Simulation summary

NiO, free-standing 2D crystal, uniaxial strain of -1.2% in the sheet plane, transverse to the shortest primitive vector / RPBE / net magnetic moment 0.62 μB per atom
akimotoite (MgSiO3) / HSE06@PBE / calculated smallest direct gap 8.091 eV [observed: MgSiO3 (enstatite, Pbca): band gap = 8.8 eV (300 K, normal-incidence specular reflectance)]
HgBr in I4/mmm, no. 139, uniaxially strained by +1.6% along [100] / MACE-MPA-0+D3(BJ) (machine-learned potential) / volume 31.7 Å³ per atom [observed: unstrained HgBr (I4/mmm): volume = 30.00 Å³/atom (diffraction)]
ordered In0.5Al0.5N in P3m1, no. 156 / SevenNet-0 (machine-learned potential) / bulk modulus 160 GPa
TaSe2, sheet / SevenNet-0 (machine-learned potential) / lowest optical phonon at the zone centre (negative if imaginary) 101.2 cm⁻¹
PbFe2ZrO6 in R3, no. 146 / PBEsol / calculated smallest direct gap 0.819 eV
MnFe3 in C2/m, no. 12, P = 2 GPa / PBE (remark: doubtful) / volume 11.0 Å³ per atom
ordered Mg0.25Cd0.75S in Amm2, no. 38, uniaxially strained by -3% along [001] / PBE / energy relative to the unstrained cell 2.002 meV/atom / uniaxial stress, positive in tension -0.773 GPa
LiScTa in P63/mmc / r2SCAN / volume 18.6 Å³ per atom
MoSi2-type Au2Al, P = 4 GPa / SevenNet-0 (machine-learned potential) (remark: without LO-TO splitting) / highest zone-center phonon frequency 191 cm⁻¹
Li5NCl2 in R-3m, no. 166, uniaxially strained by +1.5% along [1-100] / PBEsol / energy relative to the unstrained cell 0.693 meV/atom / uniaxial stress, positive in tension 1.090 GPa
CsMn2P2 in I4/mmm, no. 139, (001)-plane biaxial strain: +1.6%, cell clamped out of plane / PW91 / density of states within about 0.2 eV of the Fermi level 0.768 states/eV per atom / spin polarisation near the Fermi level -74.01 % / largest spin moment on one atom 1.750 μB / energy relative to the unstrained cell 3.979 meV/atom / mean in-plane stress, positive in tension 1.865 GPa [observed: CsMn2P2 (I4/mmm): ordered moment = 2.94 μB (for Mn, at 3.5 K, by neutron diffraction, on a powder)]
Pb3LaTa3O12 in R3m, no. 160 / AM05 / volume 13.2 Å³ per atom
La2ScAlO6 in P-6m2 / PBE / volume 14.7 Å³ per atom
Cd2SSe in P3m1, P3m1 order with 12% unlike pairs / PBE0@PBE / calculated band gap 2.20 eV
Bi3SbS3Te3, free-standing 2D crystal, biaxial in-plane strain ε = +1% / PBE (remark: doubtful) / electron affinity 5.00 eV
zinc blende MgSe / SevenNet-0 (machine-learned potential) / shear modulus (Hill average) 19.91 GPa / Young's modulus (Hill average) 52.45 GPa / elastic constant C11 63.61 GPa / elastic constant C12 39.96 GPa / elastic constant C44 28.22 GPa / Poisson's ratio (Hill average) 0.317
Ni2In3 in P-3m1, no. 164, P = 3 GPa / PBEsol / lattice constant a 4.318 Å / lattice constant c 5.234 Å / density 9.076 g/cm³ / mean distance to the nearest neighbour 2.597 Å / shortest distance from Ni to its first shell of neighbours 2.596 Å / longest distance from Ni to its first shell of neighbours 2.900 Å [observed: Ni2In3 (δ', D5_13, P-3m1) at ambient pressure: a = 4.39, c = 5.3 Å]
ordered W0.5Mo0.5 in Cmmm, no. 65, (001) plane strained biaxially by -1.2% / EAM (force field) / energy relative to the unstrained cell 7.492 meV/atom / mean in-plane stress, positive in tension -6.440 GPa
Cd in Fm-3m, no. 225 / PET-MAD-S 1.6 (machine-learned potential) / energy relative to the hcp structure 4.99 meV/atom
GeZrO3 in Amm2, at 1.5 GPa / PBEsol / lattice constant a 3.951 Å / lattice constant b 5.767 Å / lattice constant c 6.017 Å / density 5.131 g/cm³ / mean distance to the nearest neighbour 1.943 Å / mean distance from the Ge site to its 5 nearest neighbours 2.327 Å
PbSiP2 in P3m1, no. 156, (0001) plane strained biaxially by -0.8% / PBE+D3 / energy relative to the unstrained cell 1.359 meV/atom / mean in-plane stress, positive in tension -1.055 GPa
NaMgSb in P4/nmm, no. 129, (001) plane strained biaxially by -1.2% / PBE+D4 (remark: doubtful: the cell isn't fully relaxed) / energy relative to the unstrained cell 1.608 meV/atom / mean in-plane stress, positive in tension -0.797 GPa
ZnGeN2 in P3m1, no. 156, uniaxially strained by +2.4% along [11-20] / PBEsol (remark: doubtful: the gap is so narrow that the bands may be crossed or inverted) / calculated smallest direct gap 0.045 eV [observed: unstrained ZnGeN2 (orthorhombic, Pna21): band gap = 3.3 eV]
HfSiO4 in F-43m / PBEsol / lowest optical phonon at the zone centre (negative if imaginary) 54.67 cm⁻¹ / mean electronic relative permittivity 2.243 / long-wavelength refractive index (mean over directions) 1.498 / birefringence (extraordinary less ordinary index) 0.000 [observed: HfSiO4 (phase not stated): electronic permittivity = 3.8]
MgCd2HgSe4 in Pmm2, no. 25, uniaxial strain ∥ [010]: +3%, transverse dimensions constant / HSE06@PBE / calculated band gap 1.12 eV
w-BN, uniaxially strained by -1% along [1-100] / LDA (remark: without LO-TO splitting) / highest zone-center phonon frequency 1139 cm⁻¹ [observed: unstrained BN (hexagonal, AA' stacking, P63/mmc): highest zone-centre phonon = 1367 cm⁻¹ (infrared spectroscopy)]
CdI2-type NiO2, (0001) plane strained biaxially by +1% / PBE0 / calculated smallest direct gap 3.031 eV
CaRu2ZrO6 in R32, no. 155 / BLYP / net magnetic moment 0.20 μB per atom
AuSn8Sb in C222, no. 21, (001)-plane biaxial strain: +2.25%, cell clamped out of plane / r2SCAN / mean distance to the nearest neighbour 2.960 Å / shortest distance from Au to its first shell of neighbours 2.891 Å / longest distance from Au to its first shell of neighbours 2.988 Å
Ag2KInF6 in Fm-3m / PET-MAD-S 1.6 (machine-learned potential) / volume 17.6 Å³ per atom
CsCdF3 in Pm-3m, no. 221, at the lattice parameters of CsMgF3 / r2SCAN / static dielectric constant 13.7